compound, space group, case, method, remark, result, observed
Bi8Ru4PdNi3, "P-3m1, no. 164", -, PET-OMat-S (machine-learned potential), -, B0 100 GPa, -
Ni12PtFeCo4, "P-1, no. 2", uniaxial strain ε = -2% along [100], DFT (PBEsol), -, net spin moment 0.97 μB/atom, -
MgZn6Te7, R3m, -, PET-OMat-S (machine-learned potential), -, single-crystal elastic constant C44 14.86 GPa; Poisson's ratio νH in the Hill approximation 0.306; polycrystalline longitudinal sound velocity 3.490 km s⁻¹; vt (polycrystal) 1.844 km s⁻¹; Debye temperature from elastic constants 196.9 K, -
NiFe7, "Pmmm, no. 47", -, MACE-MPA-0 (machine-learned potential), without LO-TO splitting, highest-frequency Γ mode without LO–TO splitting 260 cm⁻¹, -
Cu2CoSnS4, Fmm2, -, WC, -, largest local magnetic moment (spin contribution) 1.805 μB, -
TiCoGa2, Cmcm, on the lattice of ZrCoGa2, r2SCAN meta-GGA, -, mean NN distance 2.456 Å; average Ti-site bond length (13 nearest neighbors) 2.953 Å, -
CrLiTe2, "R-3m, no. 166", -, DFT (PBEsol), -, largest local magnetic moment (spin contribution) 3.066 μB, "CrLiTe2 (P-3m1): ordered moment 3.09 μB (for Cr, 1.8 K, neutron powder diffraction)"
NbZr2ScC4, "P-1, no. 2", -, DFT (PBEsol), -, V/N 12.1 Å³/atom, -
Rh2FeTi3, "P4/mmm, no. 123", -, DFT-LDA, -, "near-Fermi-level density of states (DOS, window half-width ≈ 0.2 eV) 0.910 states/eV per atom", -
In2MnS2Se2, "C2, no. 5", all spins aligned parallel, DFT-LDA, -, calculated bandgap 0.43 eV, -
Ga2Ru3Mo3, "R3m, no. 160", -, r2SCAN-L, "doubtful: the average over energy may be far from the value at the Fermi level itself, and can even change the other way", "near-Fermi-level density of states (DOS, window half-width ≈ 0.2 eV) 0.413 states/eV per atom", -
TaTi5SiC3, "P3m1, no. 156", -, DFT (PBEsol), -, reflectance at 589 nm 50.99 %; refractive index n (λ = 589 nm) 3.182; extinction coefficient at 589 nm 2.912; refractive index n (λ = 193 nm) 1.577; extinction coefficient at 193 nm 2.375, -
Sr10N4SeS3, "P1, no. 1", -, HSE12s+SOC, -, calculated smallest direct gap 1.754 eV; directional harmonic mean hole mass ⟨1/mh*⟩⁻¹ 2.021 m_0, -
Rh3Ta, "I4/mmm, no. 139", -, DFT (PBEsol), -, ρ 14.24 g/cm^3; mean NN distance 2.707 Å; length of lattice vector a 3.858 Å; c-axis length 15.34 Å; average Rh-site bond length (12 nearest neighbors) 2.723 Å, -
LaWN3 (lanthanum tungsten nitride), "C2/m, no. 12", -, HSE06 hybrid DFT, -, V/N 15.9 Å³/atom, -
RhLa3Te2, "I4/mmm, no. 139", -, PET-OMat-S (machine-learned potential), -, modulus of rigidity (Hill average) 22.51 GPa; modulus of elasticity (Hill average) 58.73 GPa; single-crystal elastic constant C11 68.58 GPa; single-crystal elastic constant C12 49.14 GPa; single-crystal elastic constant C13 26.58 GPa; single-crystal elastic constant C33 111.2 GPa, -